Calculated properties

Within r2SCAN meta-GGA, HgZnSe₂ (#156) (+1.6% isotropic strain within the (0001) plane) (remark: doubtful: the gap is so narrow that the bands may be crossed or inverted) is found to have a calculated smallest direct gap of 0.020 eV.
Within GFN1-xTB (tight binding), HfTi₃S₈ (#115) is found to have a G_VRH of 28.43 GPa, an E_VRH of 77.16 GPa, a single-crystal elastic constant C11 of 135.8 GPa, a single-crystal elastic constant C12 of 88.44 GPa, a single-crystal elastic constant C13 of 52.65 GPa and a single-crystal elastic constant C33 of 151.1 GPa.
PbTiO₃ (#38) was studied in HSEsol, where its calculated band gap Eg equals 3.0 eV.
A sheet of WSeTe (+1% biaxial strain in its plane) was studied in r2SCAN+D3(BJ), where its lowest Γ-point phonon frequency excluding acoustic modes (imaginary reported as negative) equals 141.0 cm^-1.
Within rVV10, PbZrO₃ (#99) (+2.4% isotropic strain within the (100) plane) is found to have a calculated smallest direct gap of 2.606 eV.
layered perovskite RbLaTa₂O₇ was studied in DFT (PBE) (remark: doubtful: it includes the strain energy of another functional's geometry), where its ΔHf equals -3.0 eV atom⁻¹.
Within PET-MAD-S 1.6 (machine-learned potential), In₂Ga₃AlP₆ (#8) ((100) in-plane biaxial strain of +1.6%, no out-of-plane cell relaxation) is found to have a strain energy of 6.209 meV/atom and a mean in-plane normal stress in the tension-positive convention of 2.712 GPa.
SrLuAl₄Ge₄ (#10) was studied in DFT (PBE), where its ΔHf equals -0.4 eV atom⁻¹.
RuIr (P4/mmm) was studied in PW91, where its mean density of states in a window of roughly ±0.2 eV centred on EF equals 0.949 states/eV per atom and its mean Fermi velocity ⟨vF⟩ equals 6.783 10⁵ m/s.
Au₄In₃Sn (#25) (+3% isotropic strain within the (010) plane) was studied in DFT (PBEsol) (remark: doubtful: the k-mesh, or the interpolation on it, may be too coarse), where its mean density of states in a window of roughly ±0.2 eV centred on EF equals 0.322 states/eV per atom.
CoPt₃Ge₄ (#6) was studied in r2SCAN meta-GGA, where its calculated band gap Eg equals 0.0 eV.
Within PBE+D3(BJ), LaAlS3 (I-4m2) (on the lattice of LaAlSe3) is found to have a bulk modulus B0 of 37 GPa.
Within PBE+U, OsCrO₄ (#12) is found to have a maximum local spin moment of 2.810 μ_B.
Within SevenNet-l3i5+D3(BJ) (machine-learned potential), In₂SeS (#160) is found to have a G_VRH of 13.04 GPa, an E_VRH of 34.64 GPa, a single-crystal elastic constant C11 of 68.83 GPa, a single-crystal elastic constant C12 of 35.53 GPa, a single-crystal elastic constant C13 of 15.81 GPa and a single-crystal elastic constant C33 of 45.09 GPa.
Within PBE+U, Sr₃RuCrO₇ (#38) is found to have a net spin moment of 0.0 μB per atom.
Within DFT (PBE), InP (#140) is found to have a ΔHf of 0.2 eV atom⁻¹. Experimentally, InP (F-43m) has a formation enthalpy of -75 kJ/mol, or -0.39 eV/atom (298 K, thermochemical tables).
Within PBE+U, Bi₄Mn₃FeO₁₂ (#146) is found to have a ΔHf of -1.8 eV atom⁻¹.
Y₂GeSnO₇ (#8) was studied in PET-OMat-S (machine-learned potential), where its volume per atom equals 15 Å³ per atom.
CsKNb₂O₆ (#123) was studied in DFT (PBEsol), where its single-crystal elastic constant C33 equals 381.6 GPa, its single-crystal elastic constant C44 equals 100.4 GPa, its Hill-averaged Poisson ratio equals 0.238, its polycrystalline longitudinal sound velocity equals 7.744 km/s, its speed of sound (shear waves, polycrystal) equals 4.543 km/s and its Debye characteristic temperature from elastic data equals 634.1 K.
Within DFT-LDA, NiSi2 (Fm-3m) (+1% uniaxial strain along [111]) is found to have a lowest Γ-point phonon frequency excluding acoustic modes (imaginary reported as negative) of 304.5 cm^-1.
Within r2SCAN meta-GGA, LiAg3 (I4/mmm) is found to have a ΔHf of -0.1 eV atom⁻¹.
Within PET-OMat-S (machine-learned potential), InAuSb₂ (#156) (remark: without LO-TO splitting) is found to have a highest Γ-point phonon frequency of 162 cm^-1.
Within PET-MAD-S 1.6 (machine-learned potential), ZrNbSiGe (Pmm2) is found to have a ΔHf of -0.4 eV atom⁻¹.
Within PET-OMAD-S (machine-learned potential), LiMg (#123) (remark: doubtful) is found to have a volume per atom of 20 Å³ per atom.